Crystal  Space group  Method  Remark  Result  observed
Cs₂CoPdF₆  #225  r²SCAN+U  -  E_form -2.39 eV/atom  -
Zr₂ReCo₃  #194  r²SCAN  -  largest atomic magnetic moment 1.46 μ_B; μ_0M_s 0.00 T; abs(P(EF)) 0.0 %; energetic preference for ferromagnetism over the lowest-lying alternative ordering -33.6 meV per magnetic atom  -
Fr₂TeAt₆  #225  HSE  -  calculated band-gap energy 1.18 eV  -
Pb₂Mn₇O₉  #71  r²SCAN+U  the magnetic order is undecided  largest atomic magnetic moment 4.14 μ_B; μ_0M_s 0.22 T; abs(P(EF)) 10 %; energetic preference for ferromagnetism over the lowest-lying alternative ordering -40 meV per magnetic atom  -
Ho₆Lu₂N₇  #225  r²SCAN  4f moments left out  total magnetic moment per atom 0.00 μ_B/atom  -
AgFeOF2  P63/mmc  r²SCAN+U  -  mass density 5.45 g/cc; energy relative to the most stable decomposition products 66 meV atom⁻¹  -
Ca₂CoFeO₆  #148  r²SCAN+U  -  largest atomic magnetic moment 3.08 μ_B; μ_0M_s 0.77 T; energetic preference for ferromagnetism over the lowest-lying alternative ordering 23 meV per magnetic atom  -
wurtzite-derived BeCN₂  -  r²SCAN+rVV10  -  total magnetic moment per atom 0.00 μ_B/atom  -
B₂H₆  #12  r²SCAN+D4  -  V/N 9.2 A^3/atom  B2H6 (P21/c): volume 9.92 Å³/atom (diffraction)
Na2EuAu2  P-3m1  GGA-PBE  -  largest atomic magnetic moment 6.77 μ_B; μ_0M_s 0.00 T; abs(P(EF)) 0.0 %; energetic preference for ferromagnetism over the lowest-lying alternative ordering -5 meV per magnetic atom  -
SrPdCd₂  #63  r²SCAN  -  V/N 24.1 A^3/atom  -
NaLu₂AuO₄  #164  r²SCAN+rVV10  -  V/N 14.1 A^3/atom  -